Ga6N5P (Cm) (+4.5% biaxial strain in the (001) plane) was studied in PW91 (remark: doubtful: the gap is so narrow that the bands may be crossed or inverted), where its calculated lowest direct band-gap energy E$_{dir}$ equals 0.015 eV.

Within GGA-PBE, tetragonal V$_{5}$CN$_{4}$ (I4/m) is found to have an average volume per atom of 9 Å³ per atom.

GaB3P4 (P-43m) (P-42m order) was studied in GGA-PBEsol, where its a-axis lattice constant equals 4.762 angstrom, its mass density equals 3.476 g/cm3 and its average nearest-neighbor distance equals 2.041 angstrom.

hexagonal CuCd$_{4}$As$_{3}$ (P-6m2) (pressure: 3 GPa) was studied in GGA-PBEsol, where its average volume per atom equals 20 Å³ per atom.

monoclinic HfPtS$_{4}$ (P2/m) (ε$_{biax}$ = +2.4% in the (100) plane, all other strains zero) was studied in rev-vdW-DF2, where its calculated lowest direct band-gap energy E$_{dir}$ equals 0.963 eV.

In experiments on Ge (P63/mmc), the highest zone-centre phonon is 299 cm⁻¹ (4-layer polytype, powder, Raman). Within GFN1-xTB (tight binding), hexagonal-diamond germanium (remark: without LO-TO splitting) is found to have a maximum zone-center phonon frequency (no LO-TO splitting) of 230 cm⁻¹.

tetragonal SrCaTi$_{2}$O$_{6}$ (P4/mmm) was studied in GGA-PBE, where its ΔE$_{f}$ equals -3.1 eV per atom.

Within PBE+U, monoclinic MnGaS$_{2}$I (P2/m) (using the MnGaSe$_{2}$I cell parameters) is found to have a maximum local spin moment of 4.535 Bohr magnetons.

monoclinic SiGe$_{5}$P$_{8}$ (Pm) was studied in LDA, where its calculated VBM–CBM gap equals 0.0 eV.

Within r²SCAN, Ti2GeSi3 (C222) is found to have a distance from Ti to its farthest first-shell neighbor of 2.853 angstrom.

monoclinic GaAl$_{3}$O$_{6}$ (Pm) was studied in GGA-PBE, where its a-axis lattice constant equals 5.334 angstrom, its b-axis lattice constant equals 3.078 angstrom, its unit-cell edge length c equals 6.173 angstrom, its mass density equals 4.221 g/cm3, its average nearest-neighbor distance equals 1.892 angstrom and its conventional unit-cell parameter β equals 106.7 degrees.

Experimentally, CaSi2 (Cc type, tetragonal) has a band gap of 0 eV (a metal, no gap). cubic calcium disilicide (P4$_{1}$32) was studied in rSCAN, where its calculated VBM–CBM gap equals 0.0 eV.